{"compound": "cubic Cs2CdZnF6", "space_group": "Fm-3m", "method": "HSE06", "unit-cell parameter a [Å]": 8.734, "ρ [g/cm^3]": 5.560, "mean nearest-neighbour distance [Å]": 2.308}
{"compound": "Y3ZnIn2", "space_group": "P4/mmm", "method": "r2SCAN", "unit-cell parameter a [Å]": 3.637, "c lattice constant [Å]": 11.41, "ρ [g/cm^3]": 6.182, "mean nearest-neighbour distance [Å]": 3.170, "mean interatomic distance between indium and its 8 nearest neighbouring atoms [Å]": 3.255}
{"compound": "triclinic C4F12P2", "space_group": "P-1", "method": "r2SCAN+D3(BJ)", "remark": "doubtful", "unit-cell parameter a [Å]": 5.060, "b lattice parameter [Å]": 6.715, "c lattice constant [Å]": 7.993, "expt.": "a = 5.297, b = 6.816, c = 8.028 Å (173 K, X-ray structure determination, on the paper's own axes)"}
{"compound": "monoclinic PS2", "space_group": "C2", "method": "r2SCAN+D3(BJ)", "unit-cell parameter a [Å]": 13.70, "b lattice parameter [Å]": 4.237, "c lattice constant [Å]": 11.54, "ρ [g/cm^3]": 2.286, "mean nearest-neighbour distance [Å]": 2.109, "β (conventional cell) [deg]": 124.4}
{"compound": "hcp Ar", "space_group": "P63/mmc", "system": "at 4 GPa", "method": "HSE06+D3", "unit-cell parameter a [Å]": 3.378, "c lattice constant [Å]": 5.515, "ρ [g/cm^3]": 2.435, "mean nearest-neighbour distance [Å]": 3.377, "smallest first-neighbour distance of argon [Å]": 3.377, "d_max from Ar to its first coordination shell [Å]": 3.378, "expt.": "Ar (fcc, Fm-3m) at ambient pressure: density 1.771 g/cm³ (0 K); Ar (hcp, P63/mmc) at ambient pressure: a = 3.761, c = 6.143 Å (4 K, metastable)"}
{"compound": "Ti2VSi3", "space_group": "Amm2", "system": "+1.6% biaxial strain in the (100) plane", "method": "r2SCAN", "unit-cell parameter a [Å]": 3.503, "b lattice parameter [Å]": 3.804, "c lattice constant [Å]": 12.66, "ρ [g/cm^3]": 4.545, "mean nearest-neighbour distance [Å]": 2.594, "smallest first-neighbour distance of titanium [Å]": 2.586}
{"compound": "CsLiSnBr4Cl2", "space_group": "C2", "system": "-1% biaxial strain in the (001) plane", "method": "HSE06", "unit-cell parameter a [Å]": 6.752, "b lattice parameter [Å]": 11.88, "c lattice constant [Å]": 8.117, "ρ [g/cm^3]": 3.313, "mean nearest-neighbour distance [Å]": 2.646, "smallest first-neighbour distance of bromine [Å]": 2.607}
{"compound": "L21 MnCo2Ge", "method": "r2SCAN", "unit-cell parameter a [Å]": 5.685, "ρ [g/cm^3]": 8.872, "mean nearest-neighbour distance [Å]": 2.462, "smallest first-neighbour distance of cobalt [Å]": 2.462, "d_max from Co to its first coordination shell [Å]": 2.462, "expt.": "a = 5.749 Å"}
{"compound": "cubic MgYPdAg", "space_group": "F-43m", "method": "r2SCAN", "unit-cell parameter a [Å]": 6.842, "ρ [g/cm^3]": 6.793, "mean nearest-neighbour distance [Å]": 2.962}
{"compound": "Sc2AgSi2", "space_group": "P4/mbm", "method": "r2SCAN", "unit-cell parameter a [Å]": 6.663, "c lattice constant [Å]": 4.010, "ρ [g/cm^3]": 4.737, "mean nearest-neighbour distance [Å]": 2.571}
{"compound": "In6NP4As", "space_group": "P3m1", "method": "r2SCAN", "unit-cell parameter a [Å]": 4.098, "c lattice constant [Å]": 20.15, "ρ [g/cm^3]": 5.110, "mean nearest-neighbour distance [Å]": 2.468, "smallest first-neighbour distance of indium [Å]": 2.173, "d_max from In to its first coordination shell [Å]": 2.640}
{"compound": "cubic CdSnF6", "space_group": "Fm-3m", "system": "under 16 GPa pressure", "method": "r2SCAN", "unit-cell parameter a [Å]": 7.967, "ρ [g/cm^3]": 4.533, "mean nearest-neighbour distance [Å]": 1.929, "average Sn-site bond length (6 nearest neighbors) [Å]": 1.908}
{"compound": "rhombohedral Ga4AlN4P", "space_group": "R3m", "method": "r2SCAN", "unit-cell parameter a [Å]": 3.280, "c lattice constant [Å]": 41.09, "ρ [g/cm^3]": 5.112, "mean nearest-neighbour distance [Å]": 1.984}
{"compound": "rhombohedral Sn2Ge3S2Se3", "space_group": "R3m", "method": "r2SCAN", "unit-cell parameter a [Å]": 3.950, "c lattice constant [Å]": 54.56, "ρ [g/cm^3]": 5.109, "mean nearest-neighbour distance [Å]": 2.659, "smallest first-neighbour distance of sulfur [Å]": 2.563, "d_max from S to its first coordination shell [Å]": 3.104}
{"compound": "tetragonal MgS", "space_group": "P4_2/mnm", "method": "r2SCAN", "unit-cell parameter a [Å]": 6.821, "c lattice constant [Å]": 4.066, "ρ [g/cm^3]": 1.979, "mean nearest-neighbour distance [Å]": 2.431, "mean interatomic distance between sulfur and its 4 nearest neighbouring atoms [Å]": 2.451, "expt.": "MgS (cubic, Fm-3m): density 2.68 g/cm³ (298 K)"}
{"compound": "Mg2ScWO6", "space_group": "R3", "method": "r2SCAN", "unit-cell parameter a [Å]": 5.180, "c lattice constant [Å]": 14.04, "ρ [g/cm^3]": 5.700, "mean nearest-neighbour distance [Å]": 1.991, "mean interatomic distance between oxygen and its 4 nearest neighbouring atoms [Å]": 2.081}
{"compound": "tetragonal Ta3In", "space_group": "P4/mmm", "method": "r2SCAN", "unit-cell parameter a [Å]": 3.431, "c lattice constant [Å]": 6.357, "ρ [g/cm^3]": 14.59, "mean nearest-neighbour distance [Å]": 2.868}
{"compound": "PNO2F6", "space_group": "C2/m", "method": "rVV10", "remark": "doubtful", "unit-cell parameter a [Å]": 8.680}
{"compound": "monoclinic ScVO4", "space_group": "P2/c", "system": "under 3 GPa pressure", "method": "r2SCAN", "unit-cell parameter a [Å]": 4.735, "b lattice parameter [Å]": 5.183, "c lattice constant [Å]": 4.936, "ρ [g/cm^3]": 4.420, "mean nearest-neighbour distance [Å]": 1.820, "smallest first-neighbour distance of oxygen [Å]": 1.704, "expt.": "ScVO4 (I41/amd) at ambient pressure: density 3600 kg/m³"}
{"compound": "orthorhombic CdB2O4", "space_group": "Cccm", "system": "+0.8% strain applied along the [100] axis", "method": "r2SCAN", "unit-cell parameter a [Å]": 4.067, "b lattice parameter [Å]": 8.049, "c lattice constant [Å]": 8.064, "ρ [g/cm^3]": 4.983, "mean nearest-neighbour distance [Å]": 1.609, "smallest first-neighbour distance of boron [Å]": 1.467}
{"compound": "monoclinic HgTl2SnI4", "space_group": "C2/m", "method": "r2SCAN", "unit-cell parameter a [Å]": 14.56, "b lattice parameter [Å]": 4.712, "c lattice constant [Å]": 10.05, "ρ [g/cm^3]": 6.437, "mean nearest-neighbour distance [Å]": 3.283, "β (conventional cell) [deg]": 112.3}
{"compound": "rhombohedral BaCuZnAl", "space_group": "R3m", "method": "r2SCAN", "unit-cell parameter a [Å]": 4.346, "c lattice constant [Å]": 17.61, "ρ [g/cm^3]": 5.071, "mean nearest-neighbour distance [Å]": 2.711}
{"compound": "rhombohedral Ca2BiSbO6", "space_group": "R-3", "system": "under 2 GPa pressure", "method": "r2SCAN", "unit-cell parameter a [Å]": 5.853, "c lattice constant [Å]": 14.02, "ρ [g/cm^3]": 6.070, "mean nearest-neighbour distance [Å]": 2.087, "average Ca-site bond length (6 nearest neighbors) [Å]": 2.424}
{"compound": "tetragonal YNb2Ru3", "space_group": "P4/mmm", "method": "PBEsol", "unit-cell parameter a [Å]": 3.142, "c lattice constant [Å]": 10.18, "ρ [g/cm^3]": 9.546, "mean nearest-neighbour distance [Å]": 2.721}
{"compound": "AuNi", "space_group": "Pm-3m", "method": "r2SCAN", "unit-cell parameter a [Å]": 3.029, "ρ [g/cm^3]": 15.27, "mean nearest-neighbour distance [Å]": 2.623}
{"compound": "rhombohedral Ca2Rh3Ni", "space_group": "R-3m", "system": "+1% strain applied along the [1-100] axis", "method": "r2SCAN", "unit-cell parameter a [Å]": 5.343, "c lattice constant [Å]": 12.44, "ρ [g/cm^3]": 7.302, "mean nearest-neighbour distance [Å]": 2.721, "smallest first-neighbour distance of rhodium [Å]": 2.579, "d_max from Rh to its first coordination shell [Å]": 2.671}
{"compound": "trigonal CdZn5Se3Te3", "space_group": "P3m1", "method": "PBEsol", "unit-cell parameter a [Å]": 4.170, "c lattice constant [Å]": 20.73, "ρ [g/cm^3]": 5.632, "mean nearest-neighbour distance [Å]": 2.519}
{"compound": "tetragonal Cs2AuCdI", "space_group": "P4/nmm", "system": "under 4 GPa pressure", "method": "PBEsol", "unit-cell parameter a [Å]": 4.697, "c lattice constant [Å]": 15.06, "ρ [g/cm^3]": 7.016, "mean nearest-neighbour distance [Å]": 3.236, "smallest first-neighbour distance of gold [Å]": 2.795, "d_max from Au to its first coordination shell [Å]": 2.795}
{"compound": "orthorhombic Sr2Zn3O5", "space_group": "Immm", "method": "PBEsol", "unit-cell parameter a [Å]": 3.339, "b lattice parameter [Å]": 4.193, "c lattice constant [Å]": 18.23, "ρ [g/cm^3]": 5.872, "mean nearest-neighbour distance [Å]": 2.104}
{"compound": "hexagonal KZnP", "space_group": "P6_3/mmc", "method": "r2SCAN", "unit-cell parameter a [Å]": 4.059, "c lattice constant [Å]": 10.15, "ρ [g/cm^3]": 3.106, "mean nearest-neighbour distance [Å]": 2.714, "expt.": "a = 4.09, c = 10.14 Å (diffraction)"}
{"compound": "orthorhombic Rh2Ni2Mg3In", "space_group": "Fmmm", "system": "-1.5% (100) biaxial strain", "method": "r2SCAN", "unit-cell parameter a [Å]": 6.357, "b lattice parameter [Å]": 8.451, "c lattice constant [Å]": 8.578, "ρ [g/cm^3]": 7.365, "mean nearest-neighbour distance [Å]": 2.644, "smallest first-neighbour distance of rhodium [Å]": 2.644}
{"compound": "orthorhombic Cu2CdPbSe2Te2", "space_group": "Fmm2", "system": "under 2 GPa pressure", "method": "r2SCAN", "unit-cell parameter a [Å]": 8.511, "b lattice parameter [Å]": 8.547, "c lattice constant [Å]": 11.96, "ρ [g/cm^3]": 6.562, "mean nearest-neighbour distance [Å]": 2.510, "average Se-site bond length (4 nearest neighbors) [Å]": 2.547}